| Crystal | Space group | Case | Method | Remark | Result | lab value |
|---|---|---|---|---|---|---|
| Ta2O5 | I4/mmm | - | LDA | - | mean atomic volume 18.2 Å^3/atom | Ta2O5 (Pmmm): volume 12.73 Å³/atom (diffraction) |
| C2 Si1 V1 | P3m1, No. 156 | in the NbSiC₂ lattice | PBEsol | - | average nearest-neighbor distance ⟨dNN⟩ 1.972 Å; mean bond length between the V site and its 4 nearest neighbours 2.020 Å | - |
| ZnCdSe2 | P3m1 | - | r2SCAN | - | calculated VBM–CBM gap 1.22 eV | ZnCdSe2 (alloy, F-43m): band gap 2.1 eV (experimental value quoted from Adachi's 2009 compilation) |
| 3R beta-indium(III) selenide | - | - | PBE | - | near-Fermi-level density of states (DOS, window half-width ≈ 0.2 eV) 0.060 states/eV per atom | - |
| wurtzite ZnO | P63mc | -1.6% uniaxial strain along [1-100] | r²SCAN+D3(BJ)-ATM | - | strain energy 1.082 meV per atom; σ (uniaxial, tension positive) -1.816 GPa | - |
| Sr2TiMnO6 | P4/mmm | +1% uniaxial strain along [100] | PBEsol | not the ground state | largest atomic spin magnetic moment 2.706 μ_B; strain energy 1.015 meV per atom; σ (uniaxial, tension positive) 2.693 GPa | - |
| Re1 Se3 Te1 Ti1 | P3m1, No. 156 | under an applied pressure of 6 GPa | rev-vdW-DF2 | - | near-Fermi-level density of states (DOS, window half-width ≈ 0.2 eV) 0.880 states/eV per atom | - |
| Co-Ni-Cu compound CoNiCu | I4mm, No. 107 | - | PBEsol | - | near-Fermi-level density of states (DOS, window half-width ≈ 0.2 eV) 0.868 states/eV per atom; mean magnitude of the group velocity on the Fermi surface 3.262 10⁵ m/s; electron spin polarization in an energy window around EF -63.49 %; largest atomic spin magnetic moment 1.667 μ_B | - |
| Hf2ZrSiO8 | Pmm2 | - | PBEsol | - | calculated direct band gap 1.780 eV | - |
| HfNb2CN2 | P3m1 | - | AM05 | - | calculated VBM–CBM gap 0.00 eV | - |
| MgScGaO₄ (magnesium scandium gallium oxide) | R3m, No. 160 | ε_biax = +1.6% in the (0001) plane | PBEsol | - | hole effective mass (harmonic mean over directions) 1.401 m_e; strain energy 4.831 meV per atom; mean in-plane stress (negative in compression) 4.288 GPa | - |
| ordered Ge₀.₁₂₅Si₀.₈₇₅ | R3m, No. 160 | ε_biax = -1.5% in the (0001) plane | GFN1-xTB (tight binding) | - | calculated VBM–CBM gap 0.35 eV | - |